Calculated properties

Q: What does DFT (PBEsol) give for monoclinic RbTaCl₆ [C2/m] (remark: doubtful: it relaxed to a cell whose proportions differ from the given one's by over 8%)?
A: The transverse speed of sound in a polycrystal is 1.135 km/s and the elastic Debye temperature is 124.1 K.

Q: What does DD-RSH-CAM give for monoclinic C₈H₈N₄O₂ [P2₁/c] (at 2 GPa)?
A: The calculated band gap is 7.23 eV.

Task: estimate the HSE06+D3 result for monoclinic AsOFCl₂ [P2₁/c] (at 1 GPa).
Answer: calculated smallest direct gap 5.080 eV

Task: estimate the DFT-LDA result for rhombohedral AgRbSn₂O₃ [R3̄m] (remark: doubtful: it includes the strain energy of another functional's geometry).
Answer: formation energy -1.09 eV/atom

Task: estimate the MS-PBEl result for Ca2RuBiO6 [C2/m].
Answer: magnetic moment 0.30 μB/atom

Q: What does r2SCAN-L give for hexagonal Zr₄AlSiC₂ [P6̄m2] (on the lattice of Zr4GaSiC2)?
A: The calculated band gap is 0.00 eV.

Q: What does DFT (PBEsol) give for Ba3Bi2Se7 [I4/mmm]?
A: The volume is 32.0 Å³/atom.

Task: estimate the MACE-MPA-0 (machine-learned potential) result for hexagonal In₂SnAs [P6₃/mmc].
Answer: formation energy 0.00 eV/atom

Task: estimate the DFT-LDA result for cubic K₂ScRuO₆ [Fm3̄m].
Answer: bulk modulus 162 GPa

Q: What does DFT (PBEsol) give for rhombohedral Ag₂Cu₃ [R3̄m]?
A: The lowest optical phonon at the zone centre (negative if imaginary) is 53.28 cm⁻¹.

Q: What does DFT-LDA give for hexagonal Rb₂NaP [P6₃/mmc]?
A: The volume is 31.0 Å³/atom.

Task: estimate the r2SCAN meta-GGA result for AgGaO2 [Pna21] (+3.6% shear strain between [001] and [010]).
Answer: median energy of the optical transitions 6.699 eV, energy relative to the unstrained cell 1.195 meV/atom and shear stress 0.789 GPa

Q: What does PBEsol+DMFT give for Hf6VSb2 [P-62m] (+1.8% shear strain between [1-100] and [0001])?
A: The calculated band gap is 0.00 eV.

Task: estimate the BEEF-vdW result for tetragonal Mn₂FeIn₃ [P4/mmm] (remark: doubtful: it includes the strain energy of another functional's geometry).
Answer: formation energy 0.28 eV/atom

Task: estimate the MACE-MPA-0 (machine-learned potential) result for monoclinic CaNaAuGeS₄ [C2] (-4.5% biaxial strain in the (010) plane, other dimensions held).
Answer: energy relative to the unstrained cell 28.61 meV/atom and mean in-plane stress, positive in tension -4.780 GPa

Task: estimate the GFN1-xTB (tight binding) result for AlB6As7 [R3].
Answer: hole mass (harmonic mean over directions) 0.200 m_e, shear modulus (Hill average) 98.85 GPa, Young's modulus (Hill average) 239.2 GPa, elastic constant C11 279.2 GPa and elastic constant C12 68.96 GPa

Q: What does HSE06 hybrid DFT give for HfZr2GeO8 [I4/mmm] (remark: doubtful: it includes the strain energy of another functional's geometry)?
A: The formation energy is -2.89 eV/atom.

Task: estimate the DFT (PBEsol) result for cubic TiTaWCo [F4̄3m].
Answer: elastic constant C44 88.16 GPa, Poisson's ratio (Hill average) 0.309, longitudinal speed of sound in a polycrystal 5.158 km/s, transverse speed of sound in a polycrystal 2.713 km/s and elastic Debye temperature 368.9 K

Task: estimate the LDA (VWN) result for B2 TiAu (at 5 GPa).
Answer: magnetic moment 0.00 μB/atom

Q: What does optPBE-vdW give for GeO2 [Fm-3m]?
A: The formation energy is -1.11 eV/atom.
When GeO2 (phase not stated) is measured, the formation enthalpy is -536.8 kJ/mol (298 K).

Q: What does HSE06 hybrid DFT give for Ca3Mo2O7 [I4/mmm] (remark: doubtful: it includes the strain energy of another functional's geometry)?
A: The formation energy is -2.37 eV/atom.

Q: What does PET-MAD-S 1.6 (machine-learned potential) give for tetragonal SrPdZnAs₂ [I4̄m2]?
A: The bulk modulus is 68 GPa.

Q: What does DFT (PBEsol) give for rutile MoO₂ (remark: doubtful: the cell is unstable against strain in DFT)?
A: The elastic constant C11 is 285.5 GPa, the elastic constant C12 is 227.8 GPa, the elastic constant C13 is 247.9 GPa, the elastic constant C33 is -486.8 GPa and the elastic constant C44 is 99.01 GPa.

Q: What does r2SCAN meta-GGA give for trigonal CsInBiH [P3m1]?
A: The formation energy is -0.36 eV/atom.

Q: What does GFN1-xTB (tight binding) give for In3Ga4BAs8 [P3m1]?
A: The volume is 23.3 Å³/atom.

Q: What does DFT (PBEsol) give for fcc Au (-1.2% uniaxial strain along [110])?
A: The volume is 16.9 Å³/atom.
Measurements on unstrained Au (Fm-3m) find a volume of 16.88 Å³/atom (293 K, diffraction).

Task: estimate the HSE06 hybrid DFT result for monoclinic BaGd₂Se₃ [C2/m] (-0.8% biaxial strain in the (100) plane).
Answer: volume 27.6 Å³/atom

Task: estimate the SCAN+rVV10 result for PbSn2MgS4 [P2/m] (remark: doubtful: it includes the strain energy of another functional's geometry).
Answer: formation energy -0.72 eV/atom

Q: What does MVS give for tetragonal La₂Y₄Li₅Au [I4/mmm]?
A: The density of states within about 0.4 eV of the Fermi level is 0.941 states/eV per atom.

Task: estimate the DFT (PBEsol) result for cubic Ru₃GaC [Pm3̄m].
Answer: formation energy 0.05 eV/atom

Q: What does Stillinger-Weber (force field) give for monoclinic Cd₅Zn₃S₇Te [Cm]?
A: The bulk modulus is 66 GPa.

Q: What does HSE06+D3(BJ) give for monoclinic C₂H₄O₂SSe [Pc] (at 4.5 GPa)?
A: The volume is 9.7 Å³/atom.
As measured, C2H4O2SSe (Pc) at ambient pressure has a volume of 11.87 Å³/atom (173 K, diffraction).